Calculated properties

Within r2SCAN+D3(BJ), Zn2CdMgTe2Se2 (C2) is found to have a direction-averaged optical dielectric constant of 6.431 and a long-wavelength refractive index n∞ averaged over polarisation directions of 2.536. Experiment gives BiO2 (C2/c) a band gap of 2.0 eV (powder). Within r2SCAN+SOC, BiO2 (C2/c) is found to have a computed lowest direct bandgap of 1.741 eV.